{"formula": "Zr₅Ga", "sg": "P4/mmm, No. 123", "xc": "HSE06", "remark": "without LO-TO splitting", "maximum zone-center phonon frequency (no LO-TO splitting) [cm-1]": 197}
{"formula": "SrVNO₂", "sg": "Ima2, No. 46", "case": "fixed SrTaNO₂ cell", "xc": "PBEsol", "calculated band gap [eV]": 0.00}
{"formula": "Ag₂CdGeS₂Se₂", "sg": "Fmm2, No. 42", "xc": "r2SCAN", "lowest zone-center optical phonon frequency (negative if imaginary) [cm-1]": 28.01}
{"formula": "Sr2AuBiO6", "sg": "C2/m", "case": "-0.8% biaxial strain in the (010) plane", "xc": "PBEsol", "low-frequency dielectric constant": 17.7}
{"formula": "Ga5PAs4", "sg": "I-4m2", "xc": "PBEsol", "effective mass of electrons [m0]": 0.04}
{"formula": "HgTl₂PbBr₄", "sg": "C2/m, No. 12", "case": "biaxial ε_∥ = -0.75%, (010) plane", "xc": "SOGGA", "calculated E_g^dir [eV]": 2.084}
{"formula": "TaWSi₂As₂", "sg": "P4mm, No. 99", "xc": "HSE06", "electronic density of states near the Fermi level (within about 0.2 eV) [states/eV per atom]": 0.184}
{"formula": "SrGe2P2", "sg": "C2/m", "xc": "r2SCAN", "electronic density of states near the Fermi level (within about 0.4 eV) [states/eV per atom]": 0.076}
{"formula": "tungsten dioxide (WO₂)", "sg": "Fm-3m, No. 225", "case": "biaxial ε_∥ = -1%, (001) plane", "xc": "HSE06", "V/N [Å^3/atom]": 9.9, "experiment": "unstrained WO2 (P21/c): volume 11.09 Å³/atom (diffraction)"}
{"formula": "InAl₂NAs₂", "sg": "P3m1, No. 156", "xc": "PBEsol", "remark": "without LO-TO splitting", "maximum zone-center phonon frequency (no LO-TO splitting) [cm-1]": 671}
{"formula": "Ga₂SiS", "sg": "I-42d, No. 122", "case": "under uniaxial strain of +2% in the [100] direction", "xc": "r2SCAN", "c [Å]": 11.18, "ρ_calc [g/cm3]": 3.824, "mean nearest-neighbor separation [Å]": 2.396, "minimum distance from S to its nearest neighbors [Å]": 2.444, "distance from S to its farthest first-shell neighbor [Å]": 2.457, "average Poisson strain [%]": -0.641}
{"formula": "silver tetracyanoborate (AgBC₄N₄)", "sg": "P-43m, No. 215", "case": "under uniaxial strain of -3% in the [001] direction", "xc": "HSE06", "calculated E_g^dir [eV]": 6.013}